Simulation summary

Within OFR2, rhombohedral AgNCO (R$\bar{3}$, #148) (remark: doubtful: it includes the strain energy of another functional's geometry) is found to have a formation enthalpy of 0.36 eV atom⁻¹.
V substituting for Ta (15-fold site) in Ta4Cr3 (Cmmm) (1 in 16) was studied in OFR2 (remark: doubtful: it includes the strain energy of another functional's geometry), where its substitution energy E$_{sub}$ equals 0.56 eV.
O substituting for N (site 2 of 3) in Hf3Zr2TiN6 (P-3m1) (1 in 24) was studied in SevenNet-l3i5 (machine-learned potential), where its substitution energy E$_{sub}$ equals -1.08 eV.
The $\mathrm{Sn_{Si}}$ defect in hexagonal Ge$_{3}$Si$_{3}$N$_{8}$ (P$\bar{6}$, #174) (substitution level 1/6) was studied in r2SCAN, where its calculated maximum gap around the Fermi energy equals 3.269 eV and its calculated occupied-unoccupied gap equals 3.269 eV.
Within LDA, the $\mathrm{Sb_{Ti}}$ defect in tetragonal RhTi$_{2}$ (I4/mmm, #139) (25% Sb-doped) is found to have a density of states N(E) averaged over approximately E$_{F}$ ± 0.4 eV of 0.817 states/eV per atom.
A (100) slab of tetragonal Cd$_{5}$SSe$_{4}$ (I$\bar{4}$m2, #119) (8.5 Å thin film) was studied in HISS, where its calculated min. direct gap equals 2.631 eV.
LiScPdGe (F-43m) was studied in HSE06, where its a equals 6.255 Å.
Experiment gives NiTiO3 (R-3) an ordered moment of 2.2 μB (trigonal, for Ni, 4.2 K). ilmenite nickel(II) titanate (R$\bar{3}$, #148) was studied in WC (remark: not the ground state), where its maximum local spin moment equals 1.512 μ_B.
Within vdW-DF2, a neutral As-on-Sb antisite (next to 3 Al and 1 In) in In2Al2AsSb3 (P1) (32-atom cell, from the pure elements) (remark: doubtful: it includes the strain energy of another functional's geometry) is found to have a defect formation energy of -0.82 eV.
In experiments on ZnBaCl4 (Pbcn), the volume is 28.37 Å³/atom (diffraction). Within PET-OMat-S+D3(BJ) (machine-learned potential), orthorhombic ZnBaCl$_{4}$ (Pbcn, #60) is found to have a mean atomic volume of 28.4 A^3/atom.
A (100) slab of tetragonal VSiSb (P4/nmm, #129) (3.5 Å thin film) was studied in HSE12s, where its valence band maximum below the vacuum level equals 4.40 eV.
Within rMS-RPBEl, tetragonal Ta$_{3}$S$_{2}$ (I4/mmm, #139) is found to have a calculated E$_{gap}$ of 0.00 eV.